formula; symmetry; system; functional; remark; top zone-centre optical mode [cm-1]; experimental value
rhombohedral PdSnF6; R-3; +1.5% (0001) biaxial strain, out-of-plane dimension fixed; PET-MAD-S 1.6 (machine-learned potential); without LO-TO splitting; 524; -
A15 niobium-tin; Pm-3n; uniaxially strained by +2% along [111], zero transverse strain; PBEsol; without LO-TO splitting; 204; -
CaCuO2; P4/mmm; +2% uniaxial strain along [100]; HSE06; without LO-TO splitting; 629; CaCuO2 (infinite-layer, P4/mmm): highest zone-centre phonon = 573 cm⁻¹ (film, 300 K, infrared reflectivity)
RbSnAlF6; P1; -; r2SCAN; "doubtful: this method may have relaxed the cell to another structure than the given one; without LO-TO splitting"; 644; -
rhombohedral ordered In0.875Al0.125Sb; R3m; -; PBEsol; without LO-TO splitting; 301; -
trigonal CaInVF6; P312; -; HSEsol; without LO-TO splitting; 517; -
tetragonal Fr2RbH3; I4/mmm; (100) biaxial strain, ε = -3%; r2SCAN; without LO-TO splitting; 694; -
tetragonal Nb7Cu; P4/mmm; -; HSE06; without LO-TO splitting; 241; -
tetragonal Au5Ni; P4/mmm; with the lattice vectors of Pt5Ni; r2SCAN; without LO-TO splitting; 268; -
cubic ScPdNiIn; F-43m; -; r2SCAN; without LO-TO splitting; 226; -
monoclinic Ti4PAsBiSb; P2/m; -; PBEsol; without LO-TO splitting; 449; -
trigonal MgCd5S2Te4; P3m1; P = 6 GPa; PBEsol; without LO-TO splitting; 407; -
tetragonal CuIn3P2S2; P-4m2; -; PET-OMat-S (machine-learned potential); without LO-TO splitting; 325; -
tetragonal ordered Zr3ZnAl0.5In1.5; I4mm; with the lattice vectors of Ti6Zn2AlIn3; PBEsol; without LO-TO splitting; 338; -
monoclinic Na3InP2O8; C2/m; -; r2SCAN; without LO-TO splitting; 1171; -
monoclinic ZrScRh10; C2/m; uniaxial [100] strain of -0.75%; PBEsol; without LO-TO splitting; 255; -
Ca2ZnO3; Pnma; -; r2SCAN; without LO-TO splitting; 575; -
tetragonal MgZn2O3; I4/mmm; -; PBEsol; without LO-TO splitting; 514; -
monoclinic KBiO2; C2/c; (010) biaxial strain, ε = +1%; PBEsol; without LO-TO splitting; 510; -
BeZn2STe2; P63mc; +3% biaxial strain in the (11-20) plane, other dimensions held; HSE06; without LO-TO splitting; 551; -
Mg2Cu3Sb; P-3m1; -; PBEsol; without LO-TO splitting; 265; -
chalcopyrite copper gallium diselenide; -; uniaxial [100] strain of -1.6%; CHGNet 0.3.0+D3(BJ) (machine-learned potential); without LO-TO splitting; 200; unstrained CuGaSe2 (chalcopyrite, I-42d): highest zone-centre phonon = 273 cm⁻¹ (single crystal, E mode, Raman)
monoclinic CsAgF5; C2/m; -; HSE06; without LO-TO splitting; 620; -
tetragonal BaFe2PAs; I4mm; -; r2SCAN; without LO-TO splitting; 415; -